tetragonal Li4Sr4Bi3Sb in I4mm, +1.5% uniaxial deformation along [100] by DFT-r2SCAN -> volume 29.2 Å³ per atom
orthorhombic Fe4O5 in Cmcm by DFT-HSE06 (remark: not the ground state) -> volume 9.9 Å³ per atom [expt.: volume = 9.94 Å³/atom (diffraction)]
Ca3HfGeO7 in I4mm by DFT-PBEsol -> volume 12.6 Å³ per atom
monoclinic SrTaH7 in P21/m, at 9 GPa by DFT-PBEsol -> volume 8.2 Å³ per atom
rhombohedral In2Ga4AlSb7 in R3m, under biaxial strain of +1.5% in the (11-20) plane by DFT-r2SCAN -> volume 31.4 Å³ per atom
tetragonal Lu2BiO2 in I4/mmm, at 8 GPa by PET-OMat-S (machine-learned potential) -> volume 17.6 Å³ per atom
monoclinic Ca5O4Se in C2/m by DFT-PBEsol -> volume 16.5 Å³ per atom
monoclinic C16H6S6 in C2/c by r2SCAN+D3(BJ) -> volume 12.6 Å³ per atom [expt.: volume = 12.73 Å³/atom (160 K, diffraction)]